Crystal & Space group & Case & Functional & Remark & Result & experiment \\
\hline
In3GaPSb3 & Pmm2 & - & PET-MAD-S 1.6 (machine-learned potential) & - & volume 30.9 Å³ per atom & - \\
boron nitride (BN) & F-43m, No. 216 & - & r2SCAN+D3(BJ)-ATM & without LO-TO splitting & top optical phonon 1049 cm⁻¹ & highest zone-centre phonon 1055 cm⁻¹ (zinc blende, UV Raman) \\
AgLi2CuS2 & P-6m2, No. 187 & under 12 GPa pressure & PBEsol & - & change in volume -15.99 % & - \\
disilver monofluoride (Ag2F) & P-3m1, No. 164 & - & PET-OMAD-S (machine-learned potential) & - & volume 14.3 Å³ per atom & volume 14.56 Å³/atom (diffraction) \\
Sc2Co2N3Cl3 & P-6m2 & - & PBE & not the ground state & net moment 0.39 μB per atom & - \\
CoAuSn8 & C222, No. 21 & -2% uniaxial strain parallel to [100] & LDA (VWN) & - & density of states within about 0.2 eV of the Fermi level 0.397 states/eV per atom & - \\
rock-salt BaTe & Fm-3m & +2.4% uniaxial strain along [001] & PBE & - & density 4.851 g/cm³; mean distance to the nearest neighbour 3.534 Å; shortest distance from Ba to its first shell of neighbours 3.534 Å; longest distance from Ba to its first shell of neighbours 3.630 Å; mean transverse strain -0.282 % & unstrained BaTe (Fm-3m): density 5.13 g/cm³ (298 K) \\
manganese metastannate (MnSnO3) & R3c, No. 161 & - & r2SCAN & not the ground state; doubtful & density of states within about 0.4 eV of the Fermi level 0.037 states/eV per atom; spin polarisation near the Fermi level 74.48 % & - \\
CaCuP & P6_3/mmc, No. 194 & -1.5% uniaxial strain parallel to [0001] & revTPSS & - & density of states within about 0.2 eV of the Fermi level 0.137 states/eV per atom & - \\
NaCl-type yttrium monoarsenide & - & - & MACE-MPA-0 (machine-learned potential) & without LO-TO splitting & top optical phonon 165 cm⁻¹ & - \\
Fe2Co2Ni & I4mm & - & vdW-DF-cx & doubtful: it includes the strain energy of another functional's geometry & energy of formation 0.06 eV per atom & - \\
SnGeTe2 & P2/m, No. 10 & P4/mmm configuration & PBE & doubtful: it includes the strain energy of another functional's geometry & energy relative to the P2/m order 17.47 meV/atom & - \\
Rb3NbSe4 & I-42m, No. 121 & - & PBE & - & mean electron mass 1.13 electron masses & - \\
zinc metasilicate (ZnSiO3) & Pnma, No. 62 & - & rigid-ion Morse (force field) & - & volume 8.6 Å³ per atom & ZnSiO3 (C2/c): volume 11.05 Å³/atom (diffraction) \\
TiCo6Sn3Si3 & P3m1, No. 156 & - & PET-OMat-S (machine-learned potential) & - & energy of formation -0.23 eV per atom & - \\
Ge4SSe2Te & Pm, No. 6 & +2% uniaxial strain parallel to [100] & GW (G₀W₀@PBE) & - & calculated band gap 0.97 eV & - \\